DFT results

[PET-MAD-S 1.6 (machine-learned potential)] TiWC (P3m1): cell volume per atom = 12 Å^3/atom
[DFT (PBE)] rock-salt ScN (Fm-3m): cell volume per atom = 12 Å^3/atom [experiment: volume = 11.39 Å³/atom (diffraction)]
[DFT (PBE)] TiV2H4 (#88): cell volume per atom = 8 Å^3/atom
[DFT (PBEsol)] Ge5Si2C (P3m1): cell volume per atom = 19 Å^3/atom
[DFT (PBE)] SnGeSi6C8 (Cm): cell volume per atom = 11 Å^3/atom
[DFT (PBE)] CsAuBr3 perovskite (#139): cell volume per atom = 37 Å^3/atom
[DFT (PBEsol)] HfZrTi2O8 (C2): cell volume per atom = 13 Å^3/atom
[PET-OMat-S (machine-learned potential)] calcium bromide chloride (#10): cell volume per atom = 32 Å^3/atom
[PET-MAD-S 1.6 (machine-learned potential)] GaAl2Sb3 (#156): cell volume per atom = 29 Å^3/atom
[DFT-LDA] SrLa3Si8 (C222): cell volume per atom = 21 Å^3/atom
[r2SCAN meta-GGA] B2 ScCu (#221): cell volume per atom = 17 Å^3/atom [experiment: volume = 17.26 Å³/atom (diffraction)]
[DFT-LDA] magnesium (#229): cell volume per atom = 22 Å^3/atom [experiment: Mg (P63/mmc): volume = 23.24 Å³/atom (diffraction)]
[PBE+D3(BJ)] 1T-platinum diselenide: cell volume per atom = 20 Å^3/atom [experiment: volume = 20.18 Å³/atom (diffraction)]
[PET-OMat-S (machine-learned potential)] W3VO8 (#8) (remark: doubtful: it relaxed to a cell whose proportions differ from the given one's by over 8%): cell volume per atom = 14 Å^3/atom
[r2SCAN meta-GGA] SnGeS3Se (C2/m): cell volume per atom = 23 Å^3/atom
[PET-OMat-S (machine-learned potential)] Cs2Hg2Sb2Se3S3 (#8): cell volume per atom = 33 Å^3/atom
[Stillinger-Weber (force field)] Cd3ZnSe2Te2 (#35): cell volume per atom = 29 Å^3/atom
[PBE+D3(BJ)] MnBiSbTe4 (#160): cell volume per atom = 30 Å^3/atom
[WC] NiCu (#129): cell volume per atom = 11 Å^3/atom
[WC] GeSi2O6 (#5): cell volume per atom = 12 Å^3/atom
[r2SCAN meta-GGA] Ba2SrSnHf4O12 (I4/mmm): cell volume per atom = 14 Å^3/atom
[DFT (PBE)] Mo2CoS4 (C2/m): cell volume per atom = 15 Å^3/atom [experiment: volume = 15.82 Å³/atom (diffraction)]
[MACE-MPA-0 (machine-learned potential)] baddeleyite-type NbNO: cell volume per atom = 11 Å^3/atom [experiment: volume = 10.65 Å³/atom (diffraction)]
[vdW-DF2] AuCu2Al (#47) (remark: doubtful: it relaxed to a cell whose proportions differ from the given one's by over 8%): cell volume per atom = 16 Å^3/atom
[DFT (PBEsol)] ScInN2 (P4/mmm): cell volume per atom = 12 Å^3/atom
[DFT (PBEsol)] Ca2GaSb (#38): cell volume per atom = 27 Å^3/atom
[DFT-LDA] ordered Mg0.2Cd0.8Se (#8): cell volume per atom = 27 Å^3/atom
[BLYP] silver: cell volume per atom = 19 Å^3/atom [experiment: volume = 17.06 Å³/atom (diffraction)]
[MACE-MPA-0 (machine-learned potential)] Ga2InAsSb2 (I-4m2): cell volume per atom = 24 Å^3/atom
[GFN1-xTB (tight binding)] CoNi3Si4 (#6) (remark: doubtful: it relaxed to a cell whose proportions differ from the given one's by over 8%): cell volume per atom = 13 Å^3/atom
[PET-OMat-S+D3(BJ) (machine-learned potential)] 1T-hafnium diselenide: cell volume per atom = 24 Å^3/atom
[MEAM (force field)] CoFe (#187): cell volume per atom = 11 Å^3/atom [experiment: CoFe (Pm-3m): volume = 11.66 Å³/atom (diffraction)]